| compound | symmetry | system | functional | remark | result | expt. |
|---|---|---|---|---|---|---|
| B7N4Sb3 | I-4m2 | - | HSEsol | - | computed band-gap energy 0.00 eV | - |
| AlGa3N3Sb | P3m1 | - | LAK | - | formation enthalpy -0.39 eV per atom | - |
| ScPtSn | F-43m | - | mBEEF | - | DOS within ~0.2 eV of EF 0.834 states/eV per atom; mean Fermi speed 3.836 10⁵ m/s | - |
| MgLa2TlN | P4/mmm | - | AM05 | - | DOS within ~0.2 eV of EF 0.346 states/eV per atom | - |
| In7P5Sb2 | R3m | - | PET-OMat-S (machine-learned potential) | - | frequency of the lowest Γ-point optical mode (negative values denote imaginary frequencies) 20.03 1/cm; κl,avg (300 K) 6.971 W/mK; phonon thermal conductivity κph in the plane normal to c at room temperature 7.780 W/mK; κL,c(300 K) 5.352 W/mK; average lattice thermal conductivity of the isotopically pure crystal at room temperature 6.989 W/mK | - |
| Ir2ZnAl | I4/mmm | - | BLYP | - | computed band-gap energy 0.00 eV | - |
| AlIn3P3As | Cm | - | HSE06 hybrid DFT | - | computed band-gap energy 1.71 eV | - |
| Ga2AgNaS4 | I-42m | - | r2SCAN+D3(BJ) | - | computed band-gap energy 1.72 eV | - |
| Zr4CN | I-4m2 | - | GGA-PBEsol | - | formation enthalpy -1.01 eV per atom | - |
| MoO3-II | P21/m | -0.75% uniaxial strain along [001] | r2SCAN+rVV10 | - | a-axis length 3.909 angstrom; cell parameter along the b axis 3.680 angstrom; lattice constant c 7.023 angstrom; mass density 4.867 g/cm³; mean nearest-neighbour (NN) spacing 1.755 angstrom; shortest bond length from O to its first coordination sphere 1.670 angstrom | MoO3 (P21/m): a = 3.954, b = 3.687, c = 7.095 Å (on the paper's own axes); unstrained MoO3 (molybdite, Pnma): density 4.71 g/cm³ (299 K, X-ray density) |
| GaW2C | P6_3/mmc | - | r2SCAN meta-GGA | - | a-axis length 3.059 angstrom; lattice constant c 13.07 angstrom; mass density 14.09 g/cm³; mean nearest-neighbour (NN) spacing 2.274 angstrom; shortest bond length from C to its first coordination sphere 2.118 angstrom; longest C–X distance (X = first-shell neighbor) 2.118 angstrom | - |
| Mg5STe4 | R3m | - | HSE06 hybrid DFT | doubtful: it includes the strain energy of another functional's geometry | formation enthalpy -1.11 eV per atom | - |